[DFT-r2SCAN] LaZnPO (P4/nmm), under biaxial strain of +1% in the (100) plane: volume = 18.4 Å^3/atom
[GFN1-xTB (tight binding)] anatase TiO2 (I41/amd), -1.2% biaxial strain in the (001) plane: volume = 10.1 Å^3/atom; vs experiment: unstrained TiO2 (I41/amd): volume = 11.36 Å³/atom (diffraction)
[DFT-PBEsol] LiHg6Cd (P4/mmm): volume = 21.5 Å^3/atom
[PET-OMat-S+D3(BJ) (machine-learned potential)] Sn₃Ge₃N₈ (R3): volume = 13.2 Å^3/atom
[optB88-vdW] TaMoSe₂Te₂ (P-6m2): volume = 24.9 Å^3/atom
[SevenNet-l3i5 (machine-learned potential)] Li₂Ce (Fd-3m): volume = 23.9 Å^3/atom
[DFT-PBEsol] MgSnO2 (P4/mmm): volume = 13.4 Å^3/atom
[DFT (LDA)] TlGaSeTe (R3m): volume = 29.3 Å^3/atom
[SCAN] Ca₂SbI (P3m1): volume = 39.1 Å^3/atom
[SevenNet-l3i5 (machine-learned potential)] Ca₂TaSnO₆ (P4/mmm), at a pressure of 2.5 GPa: volume = 13.2 Å^3/atom
[PET-OMAD-S (machine-learned potential)] NbW (Pm-3m): volume = 16.5 Å^3/atom
[DFT-r2SCAN] ScAu2 (I4/mmm): volume = 18.3 Å^3/atom
[PET-OMat-S (machine-learned potential)] GeSi₅N₈ (Pm), under biaxial strain of -0.75% in the (001) plane: volume = 10.8 Å^3/atom
[PBE+D3(BJ)] WReS₄ (P-6m2): volume = 17.1 Å^3/atom
[MACE-MPA-0 (machine-learned potential)] PbCdSeTe (R3m), at a pressure of 6 GPa: volume = 26.4 Å^3/atom
[DFT-PBE] Cu₄SnSiO₈ (P2/m), under biaxial strain of -1.5% in the (001) plane: volume = 10.5 Å^3/atom